Task: estimate the vdW-DF2 result for CoMn₅ (No. 38).
Answer: mean density of states in a window of roughly ±0.2 eV centred on EF 1.466 states/eV per atom

Q: What does PBEsol give for CuNi₅Sb₂ (No. 166) (R-3m site ordering, fraction of unlike pairs = 100%)?
A: The mean density of states in a window of roughly ±0.4 eV centred on EF is 0.603 states/eV per atom.

Q: What does PBEsol give for RbCrSe2O8 (P-3) (spins up-up-down)?
A: The net magnetic moment μ is 0.08 Bohr magnetons per atom.

Task: estimate the PBEsol result for Ni₃Ir₂CoGeSi₅ (No. 25).
Answer: net magnetic moment μ 0.04 Bohr magnetons per atom

Task: estimate the PBEsol+DMFT result for HfVO4 (I-4m2) (on the lattice of HfSnO4).
Answer: calculated energy gap 0.00 eV

Task: estimate the HSE06 result for Cu₇Rh₃ (No. 8) (remark: doubtful: it includes the strain energy of another functional's geometry).
Answer: enthalpy of formation 0.04 eV atom⁻¹

Task: estimate the SCAN+rVV10 result for Nb2Pt3 (Immm) (remark: doubtful: it includes the strain energy of another functional's geometry).
Answer: enthalpy of formation -0.86 eV atom⁻¹

Task: estimate the BLYP result for Al₄CuCo₂Ir (No. 166) (remark: doubtful: it includes the strain energy of another functional's geometry).
Answer: enthalpy of formation -0.56 eV atom⁻¹

Q: What does r2SCAN give for Ta4TiVFe2 (P4/mmm)?
A: The calculated energy gap is 0.00 eV.

Task: estimate the r2SCAN result for Na2MoF6 (P-31m) (+0.75% biaxial strain in the (10-10) plane).
Answer: largest atomic spin magnetic moment 1.720 μB, E(ε) − E(0) -19.91 meV per atom and mean in-plane normal stress in the tension-positive convention 0.229 GPa

Q: What does PET-OMat-S (machine-learned potential) give for Zn₆NPBi₂ (No. 225)?
A: The elastic modulus C11 is 68.21 GPa, the elastic modulus C12 is 62.73 GPa and the elastic modulus C44 is -5.74 GPa.

Q: What does OFR2 give for Mg₆S₂SeTe₃ (No. 156)?
A: The calculated energy gap is 1.78 eV.

Task: estimate the HSE06+D3(BJ) result for Ti₂HfS₄Se₂ (No. 164).
Answer: calculated energy gap 0.49 eV

Task: estimate the LDA result for MgAuP (P63/mmc) (at 4 GPa).
Answer: calculated energy gap 0.00 eV

Task: estimate the GLLB-SC result for SnPtSe₃ (No. 12) (remark: doubtful).
Answer: CBM effective mass 0.31 m_e

Q: What does HSE06 give for NbBiO₄ (No. 2) (-0.5% (010) biaxial strain)?
A: The calculated minimum direct band gap is 3.761 eV.
When unstrained NbBiO4 (P-1) is measured, the band gap is 3.36 eV (powder, diffuse reflectance).

Q: What does SCAN0 give for SnZn₂SiAs₄ (No. 82)?
A: The volume is 22.9 Å³/atom.

Task: estimate the r2SCAN+SOC result for Ga₄MoVZr (No. 119).
Answer: enthalpy of formation -0.42 eV atom⁻¹

Q: What does PBEsol give for Bi₂Zn₂Ba (No. 139) (+1.5% [110] uniaxial strain)?
A: The mean density of states in a window of roughly ±0.2 eV centred on EF is 0.256 states/eV per atom.

Task: estimate the r2SCAN result for SnCd3Se4 (I4/mmm) (-3% biaxial strain in the (001) plane).
Answer: a-axis length 5.609 angstrom, c 11.73 angstrom, calculated density 6.948 g/cm3, average nearest-neighbor distance ⟨dNN⟩ 2.805 angstrom, shortest Cd–X distance (X in the first shell) 2.804 angstrom and maximum first-shell Cd–neighbour separation r_max 2.932 angstrom

Q: What does PBE give for TbV4Ge2 (P42/mnm)?
A: The a-axis length is 8.300 angstrom and the c is 3.386 angstrom.

Task: estimate the r2SCAN result for HgZnCu₄Ge₂S₂Se₆ (No. 8) (-1.5% (001) biaxial strain).
Answer: E(ε) − E(0) 3.933 meV per atom and mean in-plane normal stress in the tension-positive convention -1.851 GPa

Task: estimate the r2SCAN result for Pb₃SnNa₄Br₁₂ (No. 87).
Answer: CBM effective mass 0.22 m_e

Task: estimate the SevenNet-l3i5 (machine-learned potential) result for Ba3Tb2O5Cl2 (I4/mmm).
Answer: enthalpy of formation -3.00 eV atom⁻¹